Simulation summary

We ran HSE06 on monoclinic Ag2 As2 Au1 K3 (C2/m) (+1.2% equibiaxial strain in (001)) and found that its calculated energy band gap is 1.62 eV.
We ran r2SCAN0 on orthorhombic As4 Mg1 Sn2 Zn1 (Fmm2) and found that its calculated energy band gap is 1.42 eV.
We ran HSE06 on tetragonal Ba2 Cd1 F2 Se2 (P-4m2) and found that its calculated energy band gap is 2.88 eV.
We ran PBEsol on triclinic Ag1 Al3 Cu3 (P1) (ordered, space group P1, 50% unlike pairs) and found that its calculated energy band gap is 0.00 eV.
Experimentally, Cd0.25Zn0.75S (alloy, P63mc) has a band gap of 3.2 eV (film, optical absorption). When CdZn3S4 (I-42m) is calculated with SOGGA, the calculated energy band gap is 1.76 eV.
We ran HSE06 on monoclinic Al8 As1 Ga2 P4 Sb5 (C2) (-1% equibiaxial strain in (001)) and found that its calculated energy band gap is 1.36 eV.
We ran vdW-DF-C09 on La2PbHfO6 (R3) and found that its calculated energy band gap is 3.09 eV.
We ran r2SCAN+D3(BJ) on Li2HPS4 (P1) and found that its calculated energy band gap is 2.89 eV.
When monoclinic Ge4 Ni1 Pt3 (Pm) is calculated with r2SCAN, the calculated energy band gap is 0.00 eV.
When Sr3Bi2O8 (R-3m) is calculated with mBJ, the calculated energy band gap is 2.82 eV.
We ran HSE06 on tetragonal Al1 Cd1 Mg6 (P4/mmm) and found that its calculated energy band gap is 0.00 eV.
Experiment gives AsSe (amorphous) at ambient pressure an optical gap of 2.0 eV (approximate). We ran MN12-SX on hexagonal AsSe (arsenic monoselenide) (P63/mmc) (at p = 4.5 GPa) and found that its calculated energy band gap is 0.00 eV.
We ran PBEsol on monoclinic Ga1 In1 Li2 Se2 Te2 (C2) and found that its calculated energy band gap is 1.66 eV.
When SrO2 (Pnma) (+1.6% biaxial strain in the (001) plane, other dimensions held) is calculated with LDA, the calculated energy band gap is 2.33 eV.
We ran PBEsol on rhombohedral Ta3 W5 (R32) and found that its calculated energy band gap is 0.00 eV.
We ran PBEsol+DMFT on rhombohedral Co1 Fe1 Pt5 (R3m) (uniaxial [0001] strain of +0.5%) and found that its calculated energy band gap is 0.00 eV.
We ran HSE06 on orthorhombic Ba3 Cd1 O4 (Cmmm) and found that its calculated energy band gap is 2.95 eV.
When CoPd3 (Pmmn) is calculated with PBEsol+DMFT, the calculated energy band gap is 0.00 eV.
We ran HSEsol on hexagonal S4 Sb3 (P63/m) and found that its calculated energy band gap is 0.00 eV.
When triclinic Mo2 W1 (P-1) (at p = 15 GPa) is calculated with optPBE-vdW, the calculated energy band gap is 0.00 eV.
When CsMg2Cu2As3 (Pmmm) (at 0.5 GPa) is calculated with HSE06, the calculated energy band gap is 0.00 eV.
We ran HSE06 on orthorhombic In1 Ni4 Sb1 Sn2 (Pmm2) and found that its calculated energy band gap is 0.00 eV.
We ran HSE06 on triclinic Cd3 Hg3 Se2 Te6 Zn2 (P1) and found that its calculated energy band gap is 0.84 eV.
When Na2PbI4 (Imma) (Imma order with 62% unlike pairs) is calculated with HSE06, the calculated energy band gap is 2.04 eV.
When tetragonal CSe2 (carbon diselenide) (P42/mnm) (pressure: 2 GPa, input structure: P42/mnm) is calculated with SOGGA11-X, the calculated energy band gap is 4.10 eV.
We ran PBEsol+DMFT on tetragonal Bi1 F1 Ni1 Pb1 (P4/nmm) (+1.5% [001] uniaxial strain, lateral dimensions fixed) and found that its calculated energy band gap is 0.00 eV.
When orthorhombic B2 Pd2 Sr1 (Fddd) is calculated with LDA, the calculated energy band gap is 0.00 eV.
We ran HSE06 on TaNbO5 (Immm) and found that its calculated energy band gap is 3.20 eV.
When rhombohedral Ir3 Si4 (R-3m) is calculated with HSE06, the calculated energy band gap is 0.00 eV.
We ran PBEsol on W3MoO12 (I4mm) and found that its calculated energy band gap is 0.34 eV.
We ran LDA on C18H8Se4 (P21/c) (on the lattice of C18H8S4) and found that its calculated energy band gap is 1.60 eV.
When tetragonal Al1 Au1 Cd2 Te4 (I-42m) (in the unit cell of AgCd2AlTe4) is calculated with AM05, the calculated energy band gap is 0.46 eV.